Experimentally, unstrained Co0.25Ni0.75 (alloy, fcc, Fm-3m) has a saturation moment per atom of 0.876 μB (298 K). Calculations on CoNi₃ (Cmmm, #65) ((001) biaxial strain, ε = +1%) with vdW-DF-cx yield a net magnetic moment μ of 0.88 μB/atom.
Calculations on Fe₃GaZr₂ (P6₃/mmc, #194) (under biaxial strain of +2.4% in the (101̄0) plane, other dimensions fixed) with DFT-PBEsol yield a net magnetic moment μ of 0.61 μB/atom.
Calculations on ordered Cd₀.₅Zn₀.₅Te (P3m1, #156) (under biaxial strain of +3% in the (0001) plane, other dimensions fixed) with DFT-PBEsol yield a frequency of the lowest Γ-point optical mode (negative values denote imaginary frequencies) of 35.77 1/cm.
Calculations on Al₃Pt (C2/m, #12) with DFT-r2SCAN yield a N(E) within ~0.2 eV of EF of 0.307 states/eV per atom.
With DFT-PBEsol, we obtain for AlGaO₃ (Cm, #8) ((001) biaxial strain, ε = -1%) a strain-induced change in total energy of 2.304 meV/atom and a ⟨σ∥⟩ (tension positive) of -3.495 GPa.
With DFT-PBEsol, we obtain for YScAlN3 (C2/m) (at 1.5 GPa) (remark: doubtful: the gap is so narrow that the bands may be inverted) an electron effective mass of 0.27 m0.
Calculations on ordered Ge₀.₅Si₀.₅O₂ (I4̄, #82) (lattice fixed to that of SnSiO₄) with DFT-PBEsol yield a ⟨dNN⟩ of 1.652 Å and an average distance from the Ge site to its 4 nearest neighbors of 1.747 Å.
With DFT-PBE, we obtain for VTa2NbN4 (P3m1) an average volume per atom of 12.5 A^3/atom.
With DFT-PBEsol, we obtain for Ba₂O₆SnTi (Amm2, #38) (ε_[001] = +1%, uniaxial) an average volume per atom of 13.5 A^3/atom.
Measurements on ZrN (Fm-3m) find a volume of 11.99 Å³/atom (diffraction). With WC, we obtain for rock-salt ZrN (Fm-3m) an average volume per atom of 11.8 A^3/atom.
Calculations on MgSc6HfO12 (C2) (-1.5% biaxial strain in the (001) plane) with DFT-PBE yield an electron effective mass of 0.79 m0.
Calculations on AgIn₂Sn₂ (Fmm2, #42) (at a pressure of 2 GPa) with DFT-PBEsol yield a N(E) within ~0.2 eV of EF of 0.450 states/eV per atom.
Calculations on C₃GeSi₄ (Pm, #6) ((001) biaxial strain, ε = +2%) with DFT (LDA) yield a N(E) within ~0.2 eV of EF of 0.117 states/eV per atom.
With DFT-PBE, we obtain for C₂ScV (R3̄m, #166) a N(E) within ~0.2 eV of EF of 0.220 states/eV per atom and an average Fermi velocity of 4.041 10⁵ m/s.
As measured, Si2V (P6422) has a volume of 12.82 Å³/atom (diffraction). With DFT-PBEsol, we obtain for Si₂V (I4/mmm, #139) an average volume per atom of 12.5 A^3/atom.
With DFT-PBE, we obtain for Al₄Cu₃NiTi₄ (Pm, #6) ((001) biaxial strain, ε = +0.75%) a N(E) within ~0.4 eV of EF of 0.838 states/eV per atom, a spin polarization near EF of 3.36 %, a largest atomic spin magnetic moment of 0.828 Bohr magnetons, a strain-induced change in total energy of 1.213 meV/atom and a ⟨σ∥⟩ (tension positive) of 1.905 GPa.
With DFT-r2SCAN, we obtain for Al₂Co (I4/mmm, #139) a calculated band gap Eg of 0.00 eV.
Calculations on AgAuIn₃ (C2, #5) with MACE-MPA-0 (machine-learned potential) yield a ΔEf of -0.07 eV atom⁻¹.
Calculations on AlGaN₆Sc₄ (C2/m, #12) with SevenNet-l3i5 (machine-learned potential) yield a shear modulus (VRH average) of 92.92 GPa, an E_Hill of 241.2 GPa, a ν_VRH of 0.298, a speed of sound (longitudinal, polycrystalline) of 8.320 km/s, a S-wave velocity of the polycrystalline material of 4.466 km/s and a θD^el of 673.5 K.
With MACE-MPA-0 (machine-learned potential), we obtain for InAuO (Cmme) an average volume per atom of 21.6 A^3/atom.
With RPBE, we obtain for antifluorite Na2S (Fm-3m) (-0.8% biaxial strain in the (001) plane) a frequency of the lowest Γ-point optical mode (negative values denote imaginary frequencies) of 189.8 1/cm.
With MACE-MPA-0 (machine-learned potential), we obtain for Se₂Zr (I4₁/amd, #141) (remark: doubtful: it includes the strain energy of another functional's geometry) a ΔEf of -1.18 eV atom⁻¹.
With DFT-PBEsol, we obtain for Ga₂Y (P6/mmm, #191) a N(E) within ~0.2 eV of EF of 0.418 states/eV per atom and an average Fermi velocity of 6.431 10⁵ m/s.
Calculations on Cr₆O₁₃Rb₂ (C2/m, #12) with PBE+U yield a largest atomic spin magnetic moment of 2.580 Bohr magnetons.
Calculations on AlMoTi (F4̄3m, #216) with MACE-MPA-0 (machine-learned potential) yield an elastic stiffness c11 of 93.20 GPa, an elastic stiffness c12 of 78.45 GPa and an elastic stiffness c44 of -13.24 GPa.
With PET-MAD-S 1.6 (machine-learned potential), we obtain for Ba2SrTi3O9 (Cmmm) (at 5 GPa) an average volume per atom of 12.1 A^3/atom.
With DFT-PBEsol, we obtain for Pb₅S₃Se₃Sn (Cm, #8) an average volume per atom of 26.6 A^3/atom.
Calculations on CdZnSn2O6 (R3) with MACE-MPA-0 (machine-learned potential) (remark: without LO-TO splitting) yield a maximum zone-center phonon frequency (no LO-TO splitting) of 585 1/cm.
With DFT-PBEsol, we obtain for ringwoodite (Mg₂O₄Si) (ε_[001] = -1%, uniaxial) a strain-induced change in total energy of 0.872 meV/atom and a σ_uniaxial (tensile > 0) of -2.750 GPa.
With CHGNet 0.3.0+D3(BJ) (machine-learned potential), we obtain for BiSbTe₃ (R3m, #160) ((0001) biaxial strain, ε = -1.5%) a frequency of the lowest Γ-point optical mode (negative values denote imaginary frequencies) of 20.76 1/cm.
With MS2, we obtain for cubic HfO2 (Fm-3m) (at 3 GPa) an electron effective mass of 0.83 m0.
As measured, S2Zr (P-3m1) has a band gap of 1.68 eV (C6, indirect). With DFT (LDA), we obtain for S₂Zr (P3̄m1, #164) a calculated band gap Eg of 0.44 eV.